Simulation summary

| Crystal | Symmetry | System | Method | Remark | Result | experimental value |
|---|---|---|---|---|---|---|
| wurtzite InN | P63mc | - | AM05 | doubtful | Hill-averaged shear modulus G$_H$ 47.16 GPa; Young's modulus E in the Hill approximation 125.0 GPa; elastic constant C$_{11}$ 192.7 GPa; elastic constant C$_{12}$ 95.85 GPa; elastic constant C$_{13}$ 77.11 GPa; elastic constant C$_{33}$ 188.4 GPa | C12 = 104 GPa (298 K); InN (P63mc): C11 = 225 GPa (film, grazing-incidence inelastic x-ray scattering), C13 = 108 GPa (film, grazing-incidence inelastic x-ray scattering), C33 = 265 GPa (film, grazing-incidence inelastic x-ray scattering) |
| O$_8$TiV$_3$ | Pmm2 | - | DFT-PBE | - | ΔH$_f$ -2.50 eV/atom | - |
| BiNa | P4/mmm | - | DFT-r2SCAN | - | lowest zone-center optical phonon frequency (negative if imaginary) 106.5 cm-1 | - |
| AsIn$_2$N | P3m1 | (10$\bar{1}$0) plane strained biaxially by -1% | PET-OMAD-S (machine-learned potential) | - | average volume per atom 21.1 Å^3/atom | - |
| BrClInK | P4mm | (100) plane strained biaxially by +1% | DFT-PBEsol | - | average volume per atom 28.3 Å^3/atom | - |
| AlGaIn2Sb4 | Fmm2, no. 42 | - | vdW-DF | - | average volume per atom 35.3 Å^3/atom | - |
| Cu$_2$GaO$_4$Sc | P$\bar{3}$m1 | - | HSEsol | - | calculated minimum vertical band gap 3.596 eV | - |
| S$_8$SnTiZr$_2$ | P2/m | ε_[100] = +1.5%, uniaxial | DFT (LDA) | - | near-Fermi-level density of states (DOS, window half-width ≈ 0.4 eV) 0.154 states/eV per atom; E$_{strain}$ 1.904 meV/atom; σ$_{uniaxial}$ (tensile > 0) 1.909 GPa | - |